lead monoxide (P4/nmm); PBE0; calculated least direct gap: 3.50 eV; vs experiment: smallest direct gap = 2.84 eV (300 K, optical absorption)
lithium strontium aluminum fluoride (P-31c); r²SCAN0; lattice constant a: 5.034 Å; lattice constant c: 10.254 Å; vs experiment: a = 5.084, c = 10.21 Å (LiCaAlF6 type)
Ba2Cu3O4Cl2 (I4/mmm); HSE06; volume: 19.5 Å³/atom; vs experiment: volume = 19.10 Å³/atom (diffraction)
diantimony pentoxide (C2/c); vdW-DF3-opt2; lattice constant a: 12.784 Å; lattice constant b: 4.846 Å; lattice constant c: 5.479 Å; cell angle β: 103.75 degrees; vs experiment: a = 12.65, b = 4.78, c = 5.42 Å (powder, X-ray diffraction, on the paper's own axes)